[SCAN] IrCoNiSi6 (space group P3m1), at 4.5 GPa: volume = 13.1 A^3/atom
[PBEsol] K2SbBiO6 (space group P4/mmm), at 4 GPa: volume = 13.4 A^3/atom
[MACE-MPA-0 (machine-learned potential)] FeRhNi2 (space group Fm-3m): volume = 12.4 A^3/atom
[WC] rhombohedral BaTiO3 (space group R3m), +3% biaxial strain in the (0001) plane: volume = 13.4 A^3/atom; vs experiment: unstrained BaTiO3 (R3m): volume 12.84 Å³/atom (diffraction)
[WC] SnSi4C3Ge2 (space group R3m), at 6 GPa: volume = 14.8 A^3/atom
[PET-MAD-S 1.6+D3(BJ) (machine-learned potential)] BaCa2F6 (space group P-3m1), P-3m1 order with 33% unlike pairs: volume = 15.4 A^3/atom
[EAM (force field)] CoCu (space group P-6m2): volume = 11.5 A^3/atom
[r2SCAN] rock-salt zinc monosulfide: volume = 16.2 A^3/atom; vs experiment: ZnS (4-layer polytype, P63mc): volume 19.81 Å³/atom (diffraction)